Calculated properties

At the GGA-PBE level, CsCl-type HgMn (remark: not the ground state) shows a volume of 18.5 Å³ per atom. In experiments on HgMn (Pm-3m), the volume is 18.38 Å³/atom (diffraction). According to LDA, 21R-SiC has a volume of 10.2 Å³ per atom. Measurements on SiC (P3m1) find a volume of 10.33 Å³/atom (diffraction). At the r²SCAN level, monoclinic Ga3AsP2O12 (C2, No. 5) shows a lowest optical phonon at the zone centre (negative if imaginary) of 50.09 cm⁻¹, a mean electronic relative permittivity of 2.703 and a long-wavelength refractive index (mean over directions) of 1.644. At the GGA-PBEsol level, rhombohedral ordered Ge0.625Si0.375 (R3m, No. 160) (+1.5% uniaxial strain along [0001]) shows a volume of 21.8 Å³ per atom. According to PBE+D3(BJ), hexagonal ReSTe (P-6m2, No. 187) has a formation energy of -0.06 eV per atom. At the GGA-PBE level, IrPt3Si4 (Pm) (+1.2% biaxial strain in the (010) plane) shows a density of states within about 0.2 eV of the Fermi level of 0.249 states/eV per atom, an energy relative to the unstrained cell of 3.623 meV/atom and a mean in-plane stress, positive in tension of 3.046 GPa. According to GGA-PBE, PbSnHgS3 (I4mm) has a density of states within about 0.2 eV of the Fermi level of 0.124 states/eV per atom. At the AM05 level, rhombohedral intermetallic Fe2Co2Pt (R3m, No. 160) shows a theoretical band gap of 0.00 eV. According to GGA-PBEsol, TiCu3O4 (P2/m) (at 4.5 GPa) has a net magnetic moment of 0.12 μB per atom. According to rSCAN, YSc4AlN6 (Cm) (remark: doubtful: it includes the strain energy of another functional's geometry) has a formation energy of -1.95 eV per atom. According to PBEsol+SOC, an atomically thin sheet of WSSe (+0.8% biaxial strain in its plane) (remark: doubtful) has an ionization potential of 4.92 eV. According to GGA-PBEsol, trigonal magnesium mercury zinc telluride Mg2HgZn3Te6 (P3m1, No. 156) has a volume of 30.8 Å³ per atom. At the r²SCAN level, orthorhombic silver nickel titanium oxide AgNiTiO4 (Imma, No. 74) shows a largest spin moment on one atom of 1.410 μB. According to LDA, tetragonal cadmium lead oxide CdPbO2 (P4mm, No. 99) has a lowest optical phonon at the zone centre (negative if imaginary) of 109.4 cm⁻¹. At the GGA-PBEsol level, rhombohedral scandium indium oxide ScInO3 (R32, No. 155) (-0.8% uniaxial strain along [11-20]) shows a mean transverse strain of 0.292 %. According to HSE06@PBE, orthorhombic HfSi3O8 (Fmm2, No. 42) has a theoretical band gap of 6.51 eV.